Relaxed structures from a DFT study of interstitial Pd in BeO (P63mc)

They can include metastable forms and reference structures, such as a clean host or a free molecule. Learned potentials proposed many of the starting structures, and made any amorphous part.

A periodic cell (Be52O52Pd, charge -3, net moment 1 μB), relaxed in r2SCAN with forces of up to 0.51 eV/Å left:
105
Lattice="6.7271 6.991 0 -2.6908 9.3213 0 4.0363 2.3303 8.741" pbc="T T T"
Be -0.024 1.554 0.042
Be 1.346 3.866 0.006
Be 5.363 6.215 0.043
Be -1.333 8.577 0.023
Be 4.035 8.565 0.02
Be 5.427 10.884 0.027
Be 0.151 6.256 0.082
Be 2.58 6.264 0.066
Be -0.121 10.959 0.127
Be 2.851 11.026 0.102
Be 1.337 13.234 0.083
Be 4.123 13.279 0.09
Be 1.334 8.026 0.31
Be 1.354 10.028 1.508
O 1.345 3.873 1.662
O 4.032 3.885 1.722
O 2.779 6.194 1.718
O 5.407 6.216 1.699
O 4.035 8.537 1.696
O 6.717 8.544 1.698
O -1.315 8.556 1.699
O -0.066 10.918 1.749
O 2.787 10.911 1.73
O 5.394 10.853 1.694
O 4.072 13.237 1.739
O -0.022 6.171 1.776
O 1.361 8.438 1.914
Be 1.412 5.423 2.153
Be 4.076 5.423 2.243
Be 5.383 7.766 2.225
Be 4.038 10.079 2.244
Be 6.744 10.102 2.215
Be 2.682 12.42 2.219
Be 5.372 12.403 2.228
Be 4.069 14.784 2.23
Be 2.693 3.103 2.258
Be -0.002 7.748 2.308
Be 2.715 7.732 2.304
Be -1.333 10.107 2.25
O 1.509 5.382 3.713
O 2.633 12.387 3.817
O 2.7 3.089 3.884
O 4.095 5.412 3.882
O -0.02 7.73 3.927
O 2.723 7.729 3.933
O 5.391 7.764 3.869
O 8.067 7.789 3.859
O 4.032 10.057 3.875
O 6.74 10.105 3.857
O 5.331 12.391 3.859
O 4.054 14.775 3.852
O 1.329 10.052 4.038
Be 6.873 13.122 4.222
Be 3.929 13.2 4.309
Be 1.372 3.891 4.42
Be 4.032 3.855 4.414
Be 2.745 6.181 4.408
Be 5.415 6.198 4.44
Be 1.33 8.537 4.446
Be 4.037 8.517 4.437
Be 6.736 8.546 4.409
Be 0.036 10.843 4.42
Be 2.634 10.824 4.39
Be 5.367 10.824 4.386
Be 5.39 15.572 4.441
O 7.025 12.672 5.613
O 3.81 13.133 5.841
Be 5.502 12.617 5.923
O 5.39 6.199 6.033
O 6.686 8.582 6.032
O 5.348 10.82 6.003
O 5.358 15.812 5.995
O 4.011 3.864 6.056
O 2.755 6.178 6.053
O 1.32 8.483 6.133
O 4.022 8.514 6.053
O 9.439 8.552 6.105
O 8.17 10.738 6.057
O 2.667 10.844 6.057
Be 8.16 12.325 6.523
Be 2.729 3.066 6.622
Be 4.095 5.42 6.577
Be 2.689 7.73 6.631
Be 5.389 7.713 6.562
Be 8.036 7.88 6.62
Be 1.345 10.077 6.598
Be 4.004 10.077 6.575
Be 6.744 10.106 6.559
Be 2.66 12.398 6.56
Be 4.301 14.59 6.633
O 5.654 13.826 6.787
Be 6.614 14.953 6.75
Pd 5.422 12.136 8.048
O 4.046 5.417 8.241
O 5.383 7.666 8.169
O 3.885 10.027 8.171
O 6.866 10.055 8.16
O 2.619 12.453 8.238
O 8.157 12.456 8.209
O 6.699 5.478 8.297
O 2.723 7.753 8.28
O 8.06 7.784 8.271
O 9.43 10.102 8.277
O 8.072 17.132 8.269
O 6.824 14.931 8.415

A periodic cell (Be52O52Pd, charge -3, net moment 1 μB), relaxed in r2SCAN with forces of up to 0.54 eV/Å left:
105
Lattice="6.7271 6.991 0 -2.6908 9.3213 0 4.0363 2.3303 8.741" pbc="T T T"
Be 2.713 6.244 0.03
Be -1.344 8.553 0.034
Be 1.368 8.586 0.037
Be 4.041 8.589 0.014
Be -0.003 1.571 0.058
Be 1.366 3.939 0.058
Be 1.38 13.263 0.061
O 5.446 10.802 1.506
O 4.052 13.335 1.52
O 0.035 6.249 1.598
O 5.355 6.297 1.595
O -1.283 8.57 1.635
O 2.7 10.873 1.616
O 1.355 3.912 1.68
O 4.074 3.946 1.666
O 2.715 6.25 1.655
O 1.367 8.534 1.686
O 4.039 8.598 1.661
O 6.742 8.554 1.689
O 0.02 10.914 1.697
Be 4.061 10.214 2.131
Be 5.398 12.384 2.079
Be 2.738 3.122 2.192
Be 4.068 5.471 2.188
Be 0.02 7.766 2.189
Be 2.709 7.799 2.2
Be 5.383 7.822 2.211
Be -1.281 10.122 2.205
Be 1.349 10.124 2.151
Be 6.77 10.111 2.208
Be 2.815 12.409 2.23
Be 4.051 14.866 2.152
Be 1.359 5.457 2.258
O 5.985 11.961 3.551
O 3.973 15.377 3.63
Be 4.409 11.798 3.681
O 1.557 5.414 3.824
O 4.098 5.491 3.842
O 0.033 7.778 3.813
O 2.342 12.261 3.756
O 2.679 3.126 3.857
O 2.723 7.809 3.855
O 8.188 7.8 3.869
O 5.313 7.926 3.865
O 6.888 9.922 3.87
O 1.352 10.037 3.862
O 4.082 10.19 3.874
Be 1.411 3.922 4.351
Be 4.007 3.908 4.363
Be 2.729 6.232 4.37
Be 5.359 6.361 4.362
Be 1.338 8.515 4.37
Be 6.814 8.461 4.385
Be 4.021 8.621 4.399
Be 0.039 10.903 4.362
Be 2.576 10.896 4.436
Be 6.269 13.31 4.417
Be 5.377 15.514 4.365
Be 5.717 10.698 4.479
Pd 4.045 13.54 4.492
O 4.041 3.919 6.039
O 2.726 6.244 6.033
O 5.397 6.281 6.042
O 1.353 8.555 6.032
O 4.038 8.586 6.041
O 9.448 8.587 6.04
O 5.453 10.822 6.048
O 8.089 10.894 6.031
O 6.748 13.224 6.032
O 6.76 8.546 6.056
O 2.688 10.895 6.064
Be 5.203 12.522 6.094
O 5.41 15.595 6.078
Be 8.057 12.456 6.522
Be 2.704 3.15 6.565
Be 4.075 5.465 6.557
Be 2.699 7.788 6.554
Be 5.401 7.809 6.58
Be 8.109 7.795 6.58
Be 1.348 10.113 6.568
Be 4.061 10.139 6.575
Be 6.775 10.113 6.614
Be 6.718 14.752 6.567
Be 2.658 12.451 6.671
Be 4.059 14.837 6.674
O 3.978 13.266 6.787
O 4.091 5.452 8.19
O 2.71 7.789 8.181
O 5.391 7.82 8.216
O 8.099 7.823 8.216
O 4.048 10.132 8.202
O 6.757 10.109 8.236
O 9.41 10.15 8.211
O 8.096 12.446 8.172
O 6.729 14.775 8.202
O 8.066 17.116 8.181
O 6.753 5.615 8.33
O 2.574 12.381 8.322
O 5.448 12.393 8.381
Be 4.081 13.214 8.472
Be 4.054 8.588 8.738
Be 9.421 8.597 8.735
Be 6.715 13.198 8.732
Be 9.448 13.197 8.672
Be 8.065 15.571 8.699

A periodic cell (Be52O52Pd, charge -4), relaxed in r2SCAN with forces of up to 0.27 eV/Å left:
105
Lattice="6.7271 6.991 0 -2.6908 9.3213 0 4.0363 2.3303 8.741" pbc="T T T"
Be -0.02 6.224 0.048
Be 2.633 6.172 0.013
Be -1.36 8.542 0.04
Be 1.341 8.546 0.029
Be 3.997 8.505 0.036
Be -0.017 10.86 0.002
Be 2.647 10.844 0.083
Be 3.954 13.24 0.152
O 5.419 6.166 1.506
O 1.378 3.826 1.627
O 4.011 3.827 1.603
O 6.803 8.523 1.572
O 2.709 6.206 1.673
O -0.018 6.259 1.681
O -1.345 8.536 1.669
O 4.097 8.46 1.676
O 1.359 8.55 1.657
O 0.006 10.841 1.655
O 2.635 10.889 1.742
O 5.426 10.872 1.702
O 3.963 13.201 1.755
Be 5.5 7.679 1.995
Be 1.296 5.382 2.129
Be 4.114 5.389 2.127
Be 4.065 10.117 2.083
Be 2.686 3.087 2.176
Be 0.013 7.765 2.211
Be 2.718 7.779 2.214
Be -1.331 10.073 2.191
Be 1.341 10.085 2.25
Be 6.742 10.074 2.153
Be 5.375 12.411 2.216
Be 2.649 12.424 2.281
Be 4.018 14.744 2.297
O 5.663 7.64 3.507
O 0.933 5.153 3.616
O 4.513 5.208 3.583
O 2.77 8.214 3.733
O 2.692 3.071 3.817
O 8.146 7.739 3.843
O 0.069 7.765 3.846
O 6.725 9.968 3.831
O 4.133 10.161 3.769
O 4.25 14.669 3.842
Be 4.441 8.583 3.916
O 1.316 10.121 3.891
O 2.697 12.334 3.901
O 5.329 12.402 3.878
Be 1.318 3.822 4.35
Be 6.769 8.454 4.318
Be 4.054 3.923 4.373
Be 1.373 8.525 4.419
Be 2.731 10.817 4.372
Be 0.011 10.879 4.394
Be 5.414 10.862 4.358
Be 4.029 13.209 4.376
Be 6.722 13.175 4.354
Be 5.418 15.492 4.381
Pd 2.61 5.971 4.46
Be 4.907 6.465 4.5
Be 3.469 7.728 5.152
O 4.023 3.846 6.042
O 6.698 8.512 5.996
O 9.38 8.545 6.045
O 5.334 10.822 6.047
O 8.002 10.823 6.032
O 2.667 10.856 6.04
O 4.012 13.175 6.047
O 6.639 13.186 6.042
O 5.369 15.52 6.044
O 5.405 6.186 6.087
O 1.251 8.562 6.108
Be 5.212 7.813 6.154
Be 8.142 12.515 6.165
Be 3.866 5.552 6.376
Be 2.657 3.135 6.547
O 3.739 8.545 6.493
Be 4 14.743 6.548
Be 8.018 7.742 6.554
Be 1.311 10.101 6.576
Be 6.687 10.059 6.567
Be 2.663 12.426 6.552
Be 5.35 12.395 6.575
Be 6.679 14.725 6.587
Be 3.964 10.091 6.653
O 2.509 6.227 6.999
Be 2.47 7.778 6.967
O 6.74 5.402 8.201
O 8.042 7.741 8.19
O 6.69 10.049 8.22
O 9.399 10.099 8.185
O 2.696 12.393 8.2
O 5.348 12.415 8.228
O 6.707 14.735 8.245
O 8.057 17.097 8.211
O 4.118 5.376 8.306
O 5.348 7.759 8.336
O 4.03 10.153 8.287
O 2.587 7.89 8.536
O 7.918 12.331 8.575
Be 9.355 13.124 8.59
Be 4.071 3.896 8.703
Be 5.368 6.202 8.722
Be 9.402 8.537 8.674
Be 5.354 15.497 8.732

A periodic cell (Be52O52Pd, charge -4), relaxed in r2SCAN with forces of up to 0.30 eV/Å left:
105
Lattice="6.7271 6.991 0 -2.6908 9.3213 0 4.0363 2.3303 8.741" pbc="T T T"
Be 1.345 3.905 0.037
Be 0.002 6.234 0.005
Be 1.331 8.575 0.046
Be 5.375 10.9 0.024
O 2.619 10.215 1.151
O 4.032 8.095 1.363
O 3.774 4.08 1.459
O 4.358 13.426 1.509
O 2.638 6.163 1.646
O 5.433 6.165 1.626
O 1.295 8.367 1.64
O 6.701 8.568 1.634
O 0.006 10.915 1.63
O 1.297 3.863 1.681
O 0.045 6.186 1.673
O -1.319 8.63 1.662
O 5.423 10.951 1.687
Be 3.641 9.424 1.819
Be 2.724 3.123 2.146
Be 4.039 5.455 2.127
Be 5.4 7.723 2.123
Be 1.336 5.403 2.188
Be 2.564 7.636 2.163
Be -0.011 7.768 2.168
Be -1.315 10.144 2.153
Be 6.692 10.108 2.197
Be 5.401 12.503 2.191
Be 4.091 14.788 2.174
Be 1.519 10.481 2.273
Pd 2.708 12.305 2.267
Be 4.15 10.754 2.869
O 2.679 3.14 3.825
O 1.377 5.459 3.849
O 4.05 5.479 3.785
O -0.002 7.794 3.848
O 2.68 7.776 3.803
O 5.372 7.811 3.77
O 8.063 7.819 3.825
Be 4.01 8.86 3.782
O 4.053 14.818 3.846
O 1.3 10.086 3.909
O 6.734 10.14 3.866
O 5.451 12.497 3.903
Be 4.167 3.844 3.963
Be 2.662 11.087 4.149
Be 6.696 8.575 4.346
Be 1.382 3.906 4.372
Be 2.742 6.253 4.367
Be 5.369 6.263 4.351
Be 1.368 8.577 4.365
O 4.133 10.321 4.381
Be 0.009 10.907 4.372
Be 4.05 13.264 4.45
Be 6.776 13.261 4.385
Be 5.395 15.584 4.357
Be 5.502 10.991 4.579
O 2.667 12.56 4.706
O 2.727 6.269 5.989
O 5.391 6.251 6.003
O 1.365 8.564 6.021
O 6.719 8.566 5.99
O 9.419 8.587 6.003
O 8.083 10.883 6.002
O 6.803 13.25 6.025
O 5.414 15.61 6.006
O 5.495 10.963 6.141
O 4.205 13.353 6.084
O 4.058 8.559 6.175
O 3.938 4.005 6.268
O 2.667 10.863 6.282
Be 2.637 12.478 6.307
Be 2.742 7.818 6.546
Be 8.084 7.826 6.522
Be 4.019 10.111 6.532
Be 8.15 12.446 6.499
Be 6.763 14.804 6.534
Be 2.724 3.141 6.554
Be 4.035 5.484 6.593
Be 5.351 7.805 6.555
Be 1.365 10.129 6.575
Be 6.739 10.109 6.557
Be 5.404 12.493 6.569
Be 4.058 14.822 6.559
O 8.071 7.81 8.147
O 6.697 10.068 8.145
O 5.287 12.436 8.11
O 8.165 12.384 8.092
O 6.699 5.476 8.175
O 2.691 7.756 8.197
O 5.4 7.766 8.23
O 9.442 10.05 8.175
O 6.725 14.763 8.163
O 8.036 17.092 8.201
O 4.041 5.51 8.263
O 4.042 10.102 8.263
O 2.689 12.474 8.271
Be 6.71 13.127 8.539
Be 8.078 10.766 8.571
Be 4.051 3.905 8.676
Be 6.717 8.542 8.74
Be 9.429 8.53 8.726
Be 2.699 10.918 8.692
Be 4.016 13.22 8.708
Be 5.348 15.567 8.683
Be 8.116 15.568 8.734

A periodic cell (Be52O52Pd), relaxed in r2SCAN with forces of up to 0.45 eV/Å left:
105
Lattice="6.7271 6.991 0 -2.6908 9.3213 0 4.0363 2.3303 8.741" pbc="T T T"
Be -0.034 1.596 0.018
Be 1.54 3.787 0.055
Be 5.184 10.784 0.057
Pd -0.006 6.683 0.321
O 4.047 3.9 1.642
O 5.389 6.234 1.643
O 6.709 8.593 1.645
O 0.006 10.898 1.647
O 4.055 13.222 1.647
O 1.377 3.881 1.651
O 2.678 6.209 1.652
O 4.021 8.541 1.651
O -1.36 8.622 1.675
O 1.361 8.604 1.683
O 2.703 10.907 1.654
O 5.347 10.874 1.657
Be 2.721 3.107 2.2
Be 4.044 5.451 2.163
O 0.002 6.133 2.203
Be 2.669 7.775 2.183
Be 5.374 7.783 2.177
Be -1.345 10.141 2.189
Be 1.351 10.131 2.185
Be 4.008 10.089 2.204
Be 6.724 10.128 2.186
Be 2.705 12.458 2.177
Be 4.058 14.783 2.176
Be 1.376 5.412 2.29
Be -0.003 7.816 2.284
Be 5.346 12.416 2.292
O 2.702 3.11 3.836
O 4.052 5.443 3.807
O 2.685 7.769 3.841
O 5.384 7.781 3.828
O 8.071 7.802 3.832
O 1.341 10.129 3.821
O 4.024 10.087 3.84
O 6.734 10.122 3.813
O 2.683 12.456 3.82
O 4.051 14.768 3.827
O 1.413 5.397 3.925
O -0.007 7.843 3.912
O 5.306 12.404 3.925
Be 5.396 6.206 4.318
Be 6.74 8.575 4.336
Be 2.673 10.905 4.339
Be 6.725 13.211 4.322
Be 1.36 3.874 4.397
Be 4.037 3.893 4.351
Be 2.711 6.204 4.358
Be 4.029 8.542 4.36
Be 1.338 8.588 4.362
Be 0.003 10.89 4.37
Be 5.381 10.876 4.374
Be 4.017 13.215 4.396
Be 5.374 15.571 4.386
O 2.651 10.918 5.946
O 4.025 3.901 6.011
O 2.702 6.195 5.978
O 5.389 6.186 5.951
O 4.038 8.532 6.043
O 1.33 8.588 5.993
O 6.755 8.564 5.972
O 9.416 8.565 6.018
O 5.427 10.884 5.972
O 8.075 10.863 6.032
O 4.03 13.212 6.036
O 6.74 13.228 6.013
O 5.37 15.56 6.032
Be 5.475 7.747 6.419
Be 2.602 7.755 6.431
Be 4.041 5.431 6.46
Be 1.35 10.134 6.534
Be 6.723 10.102 6.542
Be 4.031 10.197 6.471
Be 5.399 12.442 6.548
Be 8.057 12.42 6.53
Be 4.053 14.753 6.547
Be 6.724 14.777 6.546
Be 2.687 3.117 6.556
Be 8.087 7.787 6.558
Be 2.684 12.451 6.559
O 4.015 10.657 7.935
O 2.484 7.542 8.037
O 5.59 7.535 8.027
Be 4.036 7.287 8.121
O 6.806 5.393 8.2
O 4.029 5.595 8.197
O 8.102 7.793 8.207
O 6.701 10.08 8.188
O 9.414 10.133 8.21
O 8.01 12.355 8.202
O 5.44 12.515 8.205
O 2.622 12.573 8.209
O 6.742 14.799 8.201
O 8.087 17.128 8.183
Be 6.706 8.537 8.73
Be 9.431 8.562 8.734
Be 8.028 10.835 8.74
Be 2.672 10.988 8.716
Be 5.384 10.957 8.712
Be 4.065 13.199 8.733
Be 6.723 13.251 8.739
Be 5.428 15.555 8.732
Be 8.106 15.565 8.726

A periodic cell (Be52O52Pd, charge -2), relaxed in r2SCAN with forces of up to 0.43 eV/Å left:
105
Lattice="6.7271 6.991 0 -2.6908 9.3213 0 4.0363 2.3303 8.741" pbc="T T T"
Be -0.03 1.547 0.05
Be 1.344 3.887 0.029
Be -0.013 6.148 0.049
Be 2.736 6.166 0.036
Be 4.014 8.538 0.047
Be -1.305 8.563 0.046
Be 5.418 10.847 0.039
Be 5.401 6.211 0.052
Be -0.16 10.987 0.134
Be 2.887 11.025 0.119
Be 1.347 13.205 0.079
Be 4.1 13.272 0.096
Be 1.336 8.238 0.222
Be 1.353 10.034 1.484
O 1.344 3.858 1.672
O 4.032 3.879 1.717
O 0.005 6.17 1.711
O 2.749 6.187 1.668
O 5.404 6.209 1.702
O 4.033 8.53 1.707
O 6.715 8.54 1.701
O -1.314 8.552 1.704
O -0.058 10.911 1.742
O 2.783 10.897 1.727
O 5.394 10.853 1.701
O 4.076 13.226 1.739
O 1.361 8.381 1.809
Be 1.412 5.396 2.151
Be 4.07 5.417 2.24
Be 5.386 7.762 2.237
Be 6.742 10.092 2.229
Be 2.677 12.41 2.227
Be 5.382 12.402 2.233
Be 4.066 14.779 2.238
Be 2.695 3.096 2.27
Be -0.004 7.742 2.285
Be 2.718 7.724 2.288
Be -1.335 10.108 2.253
Be 4.039 10.073 2.259
O 1.506 5.383 3.705
O 2.628 12.38 3.818
O 2.696 3.093 3.894
O 4.092 5.417 3.879
O -0.006 7.731 3.899
O 2.718 7.729 3.916
O 5.391 7.764 3.883
O 8.069 7.801 3.853
O 4.035 10.058 3.887
O 6.736 10.104 3.87
O 5.344 12.402 3.871
O 4.05 14.778 3.856
O 1.338 10.049 4.024
Be 6.897 13.135 4.228
Be 3.91 13.207 4.308
Be 1.36 3.887 4.44
Be 4.028 3.855 4.42
Be 2.744 6.179 4.404
Be 5.415 6.207 4.45
Be 1.334 8.539 4.439
Be 4.037 8.517 4.441
Be 6.737 8.548 4.42
Be 0.044 10.845 4.416
Be 2.642 10.819 4.401
Be 5.37 10.816 4.397
Be 5.395 15.582 4.423
O 7.041 12.669 5.618
Be 5.497 12.641 5.838
O 3.779 13.128 5.835
O 5.347 10.827 6.023
O 5.363 15.853 5.967
O 4.003 3.867 6.066
O 2.756 6.173 6.051
O 5.399 6.215 6.063
O 1.322 8.484 6.121
O 4.021 8.511 6.075
O 6.682 8.591 6.06
O 9.461 8.559 6.105
O 8.146 10.722 6.1
O 2.687 10.827 6.091
Be 8.164 12.312 6.533
Be 2.727 3.066 6.631
Be 4.096 5.419 6.584
Be 2.674 7.715 6.604
Be 5.39 7.736 6.591
Be 8.059 7.899 6.592
Be 1.357 10.073 6.597
Be 4.03 10.07 6.604
Be 6.715 10.105 6.596
Be 2.65 12.392 6.564
Be 4.263 14.632 6.597
O 5.629 13.874 6.689
Be 6.609 14.977 6.717
Pd 5.409 12.307 7.982
O 2.623 12.44 8.248
O 8.15 12.425 8.223
O 4.053 5.425 8.25
O 6.69 5.505 8.289
O 2.699 7.728 8.27
O 5.384 7.757 8.258
O 8.098 7.77 8.257
O 3.997 9.976 8.269
O 6.763 10.001 8.258
O 9.414 10.09 8.287
O 8.108 17.117 8.274
O 6.822 14.915 8.392

A periodic cell (Be52O52Pd, charge -3, net moment 1 μB), relaxed in r2SCAN with forces of up to 0.15 eV/Å left:
105
Lattice="6.7271 6.991 0 -2.6908 9.3213 0 4.0363 2.3303 8.741" pbc="T T T"
Be 1.356 3.862 0.041
O 1.335 5.447 0.011
Be 1.354 8.531 0.041
Be -1.372 8.55 0.046
Be 4.061 8.556 0.028
Be 0.004 10.842 0.024
Be 2.688 10.871 0.001
Be 1.328 13.177 0.001
Be 4.035 13.177 0.003
Be -0.011 6.215 0.076
Be 2.693 6.21 0.057
O 4.028 3.848 1.648
O 5.395 6.136 1.583
O 6.734 8.51 1.613
O 4.053 8.557 1.628
O 2.666 10.872 1.622
O 5.396 10.869 1.624
O 4.022 13.161 1.645
O 1.382 3.79 1.692
O -0.071 6.239 1.745
O 2.769 6.247 1.715
O -1.357 8.532 1.658
O 1.349 8.526 1.676
O 0.006 10.832 1.663
Be 1.357 5.425 2.098
Be 5.392 7.698 2.103
Be 4.028 10.112 2.144
Be 2.695 3.058 2.22
Be 4.043 5.41 2.192
Be -0.011 7.758 2.239
Be 2.728 7.768 2.244
Be -1.361 10.074 2.229
Be 1.343 10.072 2.21
Be 6.754 10.073 2.159
Be 2.68 12.414 2.197
Be 4.045 14.714 2.179
Be 5.374 12.396 2.255
O 5.383 7.57 3.62
O 6.813 10.14 3.717
O 3.935 10.169 3.702
O 1.358 5.431 3.811
O 3.993 5.37 3.792
O 8.108 7.704 3.812
O 2.676 7.752 3.831
O 1.339 10.082 3.846
O 2.675 12.429 3.84
O 4.092 14.68 3.777
O 2.699 3.065 3.856
O 0.013 7.744 3.859
O 5.386 12.39 3.859
Be 1.356 3.886 4.34
Be 5.393 6.118 4.328
Be 2.704 6.228 4.334
Be 6.722 13.153 4.349
Be 4.022 3.864 4.399
Be 1.374 8.517 4.39
Be 4.287 8.649 4.412
Be 6.435 8.646 4.425
Be 5.38 10.498 4.378
Be -0.044 10.827 4.391
Be 2.672 10.874 4.364
Be 4.074 13.146 4.391
Be 5.371 15.521 4.354
O 5.397 5.531 5.787
O 7.131 8.866 5.935
Be 5.359 9.199 5.889
O 3.938 3.787 6.044
O 2.7 6.236 6.005
O 1.273 8.516 6.039
O 3.642 8.879 5.956
O 2.617 10.982 6.037
O 8.139 10.994 6.034
O 6.736 13.182 6.034
O 5.376 15.486 6.008
O 6.768 17.804 6.039
O 4.129 13.058 6.05
O 5.404 10.821 6.159
Be 2.667 3.046 6.546
Be 4.031 5.392 6.531
Be 2.709 7.796 6.547
Be 8.032 7.752 6.539
Be 1.339 10.073 6.541
Be 2.661 12.476 6.546
Be 8.113 12.486 6.548
Be 4.05 14.67 6.537
Be 6.704 14.741 6.54
Be 5.425 12.376 6.581
Pd 5.402 7.369 6.66
Be 3.837 10.218 6.686
Be 6.925 10.199 6.67
O 4.022 5.388 8.227
O 6.744 5.368 8.233
O 8.064 7.734 8.215
O 2.688 7.767 8.226
O 9.403 10.06 8.212
O 2.687 12.419 8.215
O 5.398 12.405 8.24
O 8.084 12.442 8.213
O 6.719 14.742 8.206
O 8.083 17.062 8.206
O 4.002 10.129 8.287
O 6.766 10.122 8.274
Be 4.033 3.859 8.736
Be 9.408 8.492 8.716
Be 9.441 13.208 8.738

A periodic cell (Be52O52Pd, charge -1, net moment 1 μB), relaxed in r2SCAN with forces of up to 0.50 eV/Å left:
105
Lattice="6.7271 6.991 0 -2.6908 9.3213 0 4.0363 2.3303 8.741" pbc="T T T"
Be -0.005 1.526 0.006
Be -1.372 8.546 0.035
Be 1.351 8.525 0.036
Be 4.065 8.554 0.029
Be 0.003 10.838 0.018
Be 1.327 13.172 -0.001
Be 1.354 3.868 0.056
Be -0.037 6.238 0.119
Be 2.717 6.234 0.106
O 4.028 3.85 1.643
O 5.393 6.161 1.623
O 6.727 8.514 1.644
O 2.673 10.862 1.632
O 5.39 10.868 1.637
O 4.025 13.162 1.641
O 1.368 3.825 1.701
O 2.756 6.246 1.736
O -1.348 8.535 1.656
O 1.35 8.521 1.674
O 4.056 8.547 1.651
O 0 10.836 1.663
O -0.066 6.236 1.764
Be 4.03 10.109 2.147
Be 2.695 3.069 2.207
Be 1.353 5.434 2.155
Be 4.038 5.4 2.185
Be 5.39 7.713 2.157
Be -0.01 7.766 2.234
Be 2.715 7.771 2.224
Be -1.352 10.077 2.197
Be 1.341 10.076 2.197
Be 6.742 10.084 2.161
Be 2.678 12.412 2.184
Be 5.365 12.402 2.228
Be 4.054 14.712 2.16
O 3.975 10.146 3.747
O 1.356 5.439 3.837
O 3.994 5.369 3.784
O 5.384 7.627 3.751
O 8.065 7.737 3.825
O 2.699 7.772 3.842
O 1.333 10.08 3.844
O 6.781 10.13 3.76
O 2.681 12.418 3.834
O 4.1 14.676 3.763
O 2.692 3.066 3.852
O 0.009 7.755 3.864
O 5.387 12.366 3.867
Be 1.368 3.892 4.349
Be 5.393 6.072 4.257
Be 2.709 6.212 4.348
Be 4.075 8.593 4.312
Be 6.693 8.577 4.306
Be 5.383 10.758 4.319
Be 4.024 3.854 4.385
Be 1.354 8.528 4.394
Be -0.023 10.842 4.387
Be 2.663 10.876 4.361
Be 4.053 13.151 4.384
Be 6.731 13.173 4.369
Be 5.372 15.508 4.362
O 5.402 5.631 5.731
Be 5.384 9.126 5.804
O 3.783 8.796 5.946
O 6.986 8.79 5.936
O 3.98 3.797 6.033
O 2.718 6.234 6.009
O 1.303 8.526 6.038
O 9.421 8.504 6.035
O 2.619 10.928 6.027
O 8.138 10.955 6.029
O 4.098 13.065 6.038
O 6.733 13.175 6.035
O 5.363 15.504 6.009
O 5.398 10.774 6.092
Be 4.044 5.377 6.53
Be 4.043 14.663 6.535
Be 6.707 14.743 6.547
Be 2.694 3.064 6.562
Be 8.045 7.748 6.563
Be 2.703 7.784 6.562
Be 1.313 10.078 6.558
Be 2.664 12.439 6.559
Be 5.412 12.382 6.58
Be 8.118 12.472 6.553
Be 3.851 10.199 6.657
Be 6.92 10.196 6.651
Pd 5.389 7.335 6.79
O 4.023 5.383 8.238
O 6.742 5.364 8.232
O 8.055 7.746 8.223
O 2.698 7.771 8.223
O 6.762 10.111 8.247
O 9.407 10.064 8.219
O 2.686 12.409 8.217
O 5.396 12.389 8.222
O 8.087 12.433 8.21
O 6.718 14.738 8.199
O 8.072 17.065 8.212
O 4.007 10.113 8.252
O 5.372 7.86 8.735
Be 9.409 8.505 8.737
Be 6.726 13.194 8.739
Be 9.44 13.204 8.739
Be 8.063 15.505 8.739

A periodic cell (Be52O52Pd, charge +2), relaxed in r2SCAN with forces of up to 0.29 eV/Å left:
105
Lattice="6.7271 6.991 0 -2.6908 9.3213 0 4.0363 2.3303 8.741" pbc="T T T"
Be 1.346 13.168 0
O 4.028 3.843 1.646
O 1.347 3.887 1.629
O -0.005 6.222 1.604
O 2.695 6.195 1.611
O 5.366 6.193 1.63
O -1.372 8.513 1.595
O 1.356 8.51 1.587
O 4.016 8.55 1.617
O 6.676 8.566 1.595
O 2.756 10.883 1.561
O 5.401 10.883 1.605
O 4.03 13.187 1.612
O 0.001 10.837 1.668
Be -1.488 10.042 2.047
Be 1.512 10.04 2.036
Be 1.338 5.468 2.109
Be 2.703 7.733 2.142
Be 5.329 7.747 2.132
Be -0.01 7.772 2.105
Be 4.082 10.102 2.149
Be 6.721 10.106 2.117
Be 5.381 12.432 2.139
Be 4.007 14.717 2.143
Be 2.677 3.097 2.153
Be 4.026 5.401 2.16
Be 2.7 12.407 2.153
O 7.596 7.604 3.715
O 1.858 9.903 3.698
O 4.013 5.369 3.814
O 1.316 5.521 3.774
O 2.74 7.67 3.795
O 5.26 7.724 3.788
O -0.019 7.866 3.793
O 4.167 10.098 3.809
O 6.756 10.1 3.81
O 2.68 12.381 3.815
O 5.392 12.444 3.806
O 3.955 14.662 3.801
O 2.596 3.15 3.867
Pd 0.037 10.177 3.941
Be 1.286 4.055 4.186
Be 2.721 6.176 4.34
Be 5.329 6.168 4.33
Be 4.013 8.537 4.332
Be 6.496 8.533 4.282
Be 4.009 13.161 4.347
Be 6.7 13.238 4.341
Be 4.039 3.84 4.37
Be 1.511 8.426 4.368
Be 2.856 10.882 4.37
Be 5.42 10.904 4.353
Be 5.193 15.432 4.371
Be 8.392 9.386 5.21
O 6.822 8.599 5.931
O 4.063 3.882 6.026
O 2.702 6.2 5.986
O 5.395 6.221 5.987
O 1.361 8.547 5.978
O 4.052 8.546 5.986
O 8.099 10.816 5.954
O 2.706 10.874 6.001
O 5.4 10.884 6.001
O 4.043 13.193 6.002
O 6.74 13.207 5.977
O 5.363 15.524 5.995
O 9.372 8.598 6.153
Be 4.057 5.451 6.536
Be 5.361 7.749 6.529
Be 2.709 7.76 6.539
Be 1.378 10.095 6.549
Be 4.044 10.093 6.536
Be 5.385 12.437 6.536
Be 8.09 12.463 6.523
Be 6.736 14.756 6.527
Be 8.06 7.681 6.639
Be 6.68 10.131 6.584
Be 2.719 12.42 6.551
Be 4.021 14.732 6.551
Be 2.819 3.182 6.699
O 8.086 12.414 8.143
O 4.049 5.445 8.172
O 6.727 5.415 8.194
O 8.06 7.736 8.218
O 2.696 7.763 8.166
O 5.395 7.768 8.157
O 4.04 10.092 8.166
O 6.737 10.089 8.173
O 9.424 10.111 8.241
O 2.694 12.422 8.197
O 5.391 12.424 8.181
O 6.729 14.758 8.158
O 8.07 17.079 8.176
Be 4.046 3.908 8.722
Be 5.39 6.213 8.709
Be 4.034 8.543 8.697
Be 6.728 8.533 8.725
Be 9.419 8.523 8.737
Be 2.687 10.854 8.697
Be 5.38 10.861 8.695
Be 8.063 10.886 8.733
Be 4.043 13.185 8.71
Be 6.753 13.21 8.676
Be 9.428 13.208 8.7
Be 8.074 15.524 8.709
